Calculated properties

compound & symmetry & system & functional & mean atomic volume [Å³ per atom] & experimental value \\
\hline
monoclinic Al2Sr3As4 & C2/c & at a pressure of 0.5 GPa & MACE-MPA-0 (machine-learned potential) & 26.9 & - \\
triclinic Zn3MgHg3Se7 & P1 & - & PBEsol & 25.4 & - \\
tetragonal AlYSi & I41md & - & SevenNet-l3i5 (machine-learned potential) & 20.3 & AlYSi (Cmcm): volume = 19.57 Å³/atom (diffraction) \\
tetragonal ordered Ge0.2Si0.8 & I-4m2 & at a pressure of 1.5 GPa & PBEsol & 20.2 & - \\